In$_{4}$Ni$_{4}$BiSb$_{3}$ [P-43m] by LAK -> electronic density of states near the Fermi level (within about 0.4 eV) 0.369 states/eV per atom
Y3Se2SF3 [R32] by r2SCAN -> mean electronic dielectric constant ε$_{∞}$ 5.699, mean long-wavelength refractive index 2.387
ordered Cd$_{0.75}$Mg$_{0.25}$Se$_{0.75}$Te$_{0.25}$ [P3m1] by LDA -> CBM effective mass 0.07 m0
α-diplatinum silicide by optB88-vdW -> volume per atom 16.1 Å3/atom [experiment: volume = 15.49 Å³/atom (diffraction)]
Hf2MoPt [Fm-3m] by r2SCAN -> lowest ω$_{opt}$(Γ) (< 0 if imaginary) 132.9 cm-1
MgBe$_{5}$S$_{2}$Te$_{4}$ [P3m1] by HSE06 -> volume per atom 21.1 Å3/atom
PtPd$_{2}$In [P4/mmm] by r2SCAN -> cell length a 4.040 Å, lattice parameter c 3.948 Å, crystallographic density D$_{x}$ 13.47 g/cc, average distance from each atom to its closest neighbor 2.825 Å
ordered In$_{0.75}$Ga$_{0.25}$P$_{0.75}$As$_{0.25}$ [Amm2], +1% biaxial strain in the (001) plane by SevenNet-0 (machine-learned potential) -> energy relative to the unstrained structure 1.361 meV/atom, mean in-plane stress (negative in compression) 0.837 GPa
SrHgO$_{2}$ [P6$_{3}$/mmc] by r2SCAN -> calculated minimum direct energy gap 2.853 eV
BaZn$_{3}$In [I4mm] by HSEsol -> volume per atom 23.5 Å3/atom
CuAl$_{5}$ [P-62m] by LDA -> volume per atom 14.9 Å3/atom
NiCu [Pmmn] by r2SCAN+rVV10 -> magnetic moment per atom 0.27 μB/atom
Cd2SSe [Pmm2] by HSEsol -> calculated minimum direct energy gap 1.571 eV
InGaBP3 [P3m1], -1% uniaxial strain along [0001] by PET-OMat-S+D3(BJ) (machine-learned potential) -> Tr(κ$_{L}$)/3 at 300 K 8.149 W m⁻¹ K⁻¹, κ$_{L}$ (⊥ c, 300 K) 8.763 W m⁻¹ K⁻¹, lattice contribution to the c-axis thermal conductivity at 300 K 6.920 W m⁻¹ K⁻¹, Tr(κ$_{L}$)/3 at 300 K with zero isotopic mass variance 8.225 W m⁻¹ K⁻¹
SrCdSi [P63/mmc] by PBEsol -> formation energy per atom -0.39 eV/atom
CsZnBiF$_{6}$ [P312], -1% biaxial strain in the (10-10) plane by r2SCAN -> lattice parameter c 6.292 Å, crystallographic density D$_{x}$ 4.632 g/cc, average distance from each atom to its closest neighbor 2.174 Å, shortest Zn–neighbor distance in the first coordination shell 2.040 Å, longest Zn bond length in the first coordination shell 2.047 Å, perpendicular strain ε$_{⊥}$ along the (10-10) normal 1.161 %